Crystal & Symmetry & System & Theory & Remark & Result & experiment \\
\hline
ordered Hg₀.₅Mg₀.₅S₀.₇₅Se₀.₂₅ & #156 & - & SevenNet-l3i5 (machine-learned potential) & - & second-order elastic constant C44 13.60 GPa; νH 0.353; polycrystalline P-wave velocity 3.733 km/s; transverse sound velocity vt of the polycrystalline aggregate 1.780 km/s; elastic-constant Debye temperature TD 200.9 K & - \\
ordered ZnGa₀.₅In₁.₅O₄ & #166 & - & PBEsol & - & second-order elastic constant C33 260.9 GPa; second-order elastic constant C44 59.26 GPa; νH 0.319; polycrystalline P-wave velocity 6.051 km/s; transverse sound velocity vt of the polycrystalline aggregate 3.117 km/s; elastic-constant Debye temperature TD 451.9 K & - \\
CsCl-type RbBr & #221 & cell parameters taken from CsBr & PBEsol & - & direction-averaged optical dielectric constant 2.818; mean long-wavelength refractive index 1.679; extraordinary minus ordinary refractive index 0.000 & unstrained RbBr (Fm-3m): electronic permittivity = 2.33, refractive index = 1.525 (at 10000 nm) \\
Hg6S5Se & P3m1 & - & Stillinger-Weber (force field) & - & cell volume per atom 26 Å³/atom & - \\
2H-SiC & #186 & hexagonal wurtzite as starting point & PBE & doubtful: it includes the strain energy of another functional's geometry & energy relative to the C2/m phase -712.0 meV atom⁻¹ & - \\
MnLa₂SbO₇ & #74 & - & PBE+U & - & net spin moment 0.4 μB/atom & - \\
ZrTi3O8 & Immm & - & B3LYP & - & computed min. direct gap 3.929 eV & - \\
WTaAs₄ & #65 & - & PBE & - & cell volume per atom 17 Å³/atom & - \\
InAsS₄ & - & two-dimensional structure & PBE & - & lattice parameter a 3.550 Å; b-axis lattice constant 6.296 Å; average nearest-neighbour interatomic distance 2.457 Å; geometric thickness (center to center of the outermost atoms) 2.901 Å; shortest center-to-vertex distance in the As coordination polyhedron 2.399 Å; distance from arsenic to the furthest atom in its first coordination sphere 2.472 Å & - \\
Co₃RuN & #5 & - & HSE06 & - & net spin moment 1.2 μB/atom & - \\
Ni₃FeB₂ & #42 & uniaxial [010] strain of +1% & PET-OMat-S (machine-learned potential) & not the ground state & E_strain 0.829 meV atom⁻¹; axial stress under uniaxial loading (tensile positive) 2.862 GPa & - \\
ScLuSi₂O₇ & #5 & +3% biaxial strain parallel to (001) & HSE06 & - & computed min. direct gap 6.440 eV & - \\
ZrCu & #8 & +1.5% biaxial strain parallel to (010) & revPBE & - & computed energy gap 0.0 eV & - \\
ordered Ta₀.₅Nb₀.₅C & #166 & +3% biaxial strain parallel to (0001) & PET-MAD-S 1.6 (machine-learned potential) & - & cell volume per atom 12 Å³/atom & - \\
CoCuAl2 & P4mm & - & MACE-MPA-0 (machine-learned potential) & - & second-order elastic constant C11 109.5 GPa; second-order elastic constant C12 138.2 GPa; second-order elastic constant C13 97.17 GPa; second-order elastic constant C33 251.7 GPa; second-order elastic constant C44 87.28 GPa & - \\
In3Al3PAs5 & Cm & -4.5% uniaxial strain along [001] & HSE06@PBE & - & computed energy gap 1.3 eV & - \\
GaNi₂Sb & #31 & - & WC & - & computed energy gap 0.0 eV & - \\
rhombohedral perovskite AlBiO₃ & - & -3% biaxial strain parallel to (0001) & revPBE & - & computed min. direct gap 2.983 eV & - \\
CdO & #186 & - & SevenNet-l3i5 (machine-learned potential) & - & second-order elastic constant C44 17.80 GPa; νH 0.406; polycrystalline P-wave velocity 4.511 km/s; transverse sound velocity vt of the polycrystalline aggregate 1.793 km/s; elastic-constant Debye temperature TD 234.6 K & CdO (Fm-3m): Debye temperature = 450 K \\
L12 Zn₃Nb & - & - & PBE & - & cell volume per atom 15 Å³/atom & volume = 15.22 Å³/atom (diffraction) \\
ScPb2BiO6 & P4/mmm & - & MACE-MPA-0+D3(BJ) (machine-learned potential) & - & lowest zone-center optical phonon frequency (negative if imaginary) -110.7 1/cm & - \\
hexagonal close-packed Al & - & [11̄00]–[112̄0] shear strain: +4.5% & PBEsol & - & lowest zone-center optical phonon frequency (negative if imaginary) 145.4 1/cm & - \\
SrPbPI & Pmm2 & - & PBE+D3(BJ) & - & formation energy from the elements -0.7 eV per atom & - \\
MgCd₅S₂Se₄ & #156 & - & PET-OMat-S (machine-learned potential) & - & formation energy from the elements -0.7 eV per atom & - \\
VHfN₂ & #166 & - & TPSS & - & mean density of states in a window of roughly ±0.2 eV centred on EF 0.477 states/eV per atom; Fermi-surface average of vF 4.305 10⁵ m/s & - \\
HfW2TiSi4 & Pm & +0.5% biaxial strain in the (001) plane & PBEsol & - & computed energy gap 0.0 eV & - \\
L12 Cu₃Au & #221 & [110]–[001] shear strain: +1.5% & PBEsol & - & mean density of states in a window of roughly ±0.2 eV centred on EF 0.282 states/eV per atom; Fermi-surface average of vF 8.333 10⁵ m/s; E_strain 0.653 meV atom⁻¹; shear stress component 1.154 GPa & - \\
Al₃Pt₂ & #164 & - & AM05 & - & cell volume per atom 16 Å³/atom & - \\
Al₇As₆Sb & #160 & - & PBEsol & - & electron effective mass m* 0.32 m_0 & - \\
Al₂SrB₂O₇ & #155 & - & r²SCAN & - & formation energy from the elements -3.1 eV per atom & - \\
ordered PbZr₀.₅Ti₀.₅O₃ & #25 & space group Pmm2 prior to optimization & PBEsol & - & cell volume per atom 14 Å³/atom & - \\
FeB-type HfSi & Pnma & +1% uniaxial strain along [100] & LDA & - & mean density of states in a window of roughly ±0.2 eV centred on EF 0.238 states/eV per atom & - \\